Computed values

SnSi₆C (P4̄2m) by LDA → energy of formation 0.29 eV/atom
zinc-blende CdTe (F4̄3m), under uniaxial strain of -0.8% in the [110] direction by LDA (VWN) → calculated band gap 0.37 eV; vs expt.: unstrained CdTe (F-43m): band gap = 1.4 eV (298 K, direct)
Mn2NiPt9 (P-3m1), +2.4% biaxial strain in the (0001) plane, other dimensions held by HSE06 → density of states within about 0.4 eV of the Fermi level 0.582 states/eV per atom, spin polarisation near the Fermi level -10.31 %, largest spin moment on one atom 4.428 μB
CdRhPdZn (F-43m) by PBEsol → lowest optical phonon at the zone centre (negative if imaginary) 152.2 cm⁻¹
GaH₃ (Immm), using the AlH₃ cell parameters by HSE12s → calculated band gap 0.00 eV
Sc₃Co₂Ni (P4/mmm) by HSE06 → calculated band gap 0.00 eV
HfTaS₂Se₂ (P2/m) by LDA → density of states within about 0.4 eV of the Fermi level 0.396 states/eV per atom
Cu₂ZnCl₄ (I4̄2m) by HISS+SOC → volume 22.8 Å³/atom
NbWSSe₃ (P3m1) by LDA → density of states within about 0.2 eV of the Fermi level 0.466 states/eV per atom
Be₄Zn₄S₇Se (P3m1) by PET-OMat-S+D3(BJ) (machine-learned potential) → elastic constant C44 37.34 GPa, Poisson's ratio (Hill average) 0.277, longitudinal speed of sound in a polycrystal 6.225 km/s, transverse speed of sound in a polycrystal 3.459 km/s, elastic Debye temperature 445.8 K
CaNbO₃ (R3̄c) by r²SCAN → volume 12.4 Å³/atom
Co₂GaAl (Fm3̄m) by PBEsol → density of states within about 0.2 eV of the Fermi level 0.590 states/eV per atom, mean Fermi velocity 2.825 10⁵ m/s, shear modulus (Hill average) 97.20 GPa, Young's modulus (Hill average) 250.8 GPa, elastic constant C11 273.0 GPa, elastic constant C12 162.2 GPa
LiO₈ (Cm), at 1.5 gigapascals by r2SCAN+D3(BJ) → density of states within about 0.2 eV of the Fermi level 0.260 states/eV per atom
Mg2AlGeP (P21/m) by PBEsol → bulk modulus 61 GPa
Au₄O₃ (I4₁/amd) by r²SCAN → density of states within about 0.4 eV of the Fermi level 0.331 states/eV per atom
Sc₂In₂YN₅ (R3̄m) by PBEsol → mean electron mass 0.34 m_e
CsRbLi2Se2 (P4mm) by PBEsol → mean electron mass 0.26 m_e
L12 TiIr3 (Pm-3m), +2% biaxial strain in the (111) plane, other dimensions held by PBEsol (remark: without LO-TO splitting) → top optical phonon 206 cm-1
CaC₂ (P4₂/mnm) by vdW-DF3-opt1 → volume 16.7 Å³/atom; vs expt.: CaC2 (P-1): volume = 16.32 Å³/atom (diffraction)
FrScS₂ (P6₃/mmc) by DD-PBE0 → calculated band gap 2.78 eV
BaZn₂Al₃ (P6/mmm) by PBEsol → energy of formation -0.22 eV/atom
In₄SeS₅ (Cm) by r2SCAN+D3(BJ) → hole mass (harmonic mean over directions) 0.822 m_e, highest zone-centre vibration of the computed cell 319.5 cm⁻¹, energy of mixing from In2S3 and In2Se3 in the Cm structure 3.755 meV/atom
Sr₂Ru₂NiIrAs₄ (C222), ε_biax = -3.6% in the (010) plane, all other strains zero by r²SCAN (remark: without LO-TO splitting) → top optical phonon 310 cm-1
LaYSe₃ (Pnma) by r²SCAN → lowest optical phonon at the zone centre (negative if imaginary) 23.14 cm⁻¹, mean electronic relative permittivity 7.041, long-wavelength refractive index (mean over directions) 2.654
InGaP₂ (P3m1), -2.25% strain along [11̄00], no Poisson relaxation by PBEsol → energy relative to the unstrained cell 5.068 meV/atom, uniaxial stress, positive in tension -2.978 GPa
CaPtTe (I4₁md) by PET-OMat-S (machine-learned potential) → bulk modulus 63 GPa
Ba3Te (C2/m) by AM05 → density of states within about 0.4 eV of the Fermi level 1.326 states/eV per atom
Mg₂SnGeP₄ (I4̄) by SOGGA11 → volume 23.5 Å³/atom
Nb₃W₂Mo (Amm2) by PET-OMat-S (machine-learned potential) → volume 17.0 Å³/atom
LaAlSi₂ (P3̄m1) by PBEsol → energy of formation -0.55 eV/atom
Ti₂SiPTe₂ (P4̄m2) by r2SCAN+D3(BJ) → density of states within about 0.2 eV of the Fermi level 0.310 states/eV per atom
Sr₂Ru₄Ge₂AsP (Amm2), (100) biaxial strain, ε = -2% by HSEsol+SOC → density of states within about 0.2 eV of the Fermi level 0.318 states/eV per atom, energy relative to the unstrained cell 10.62 meV/atom, mean in-plane stress, positive in tension -4.964 GPa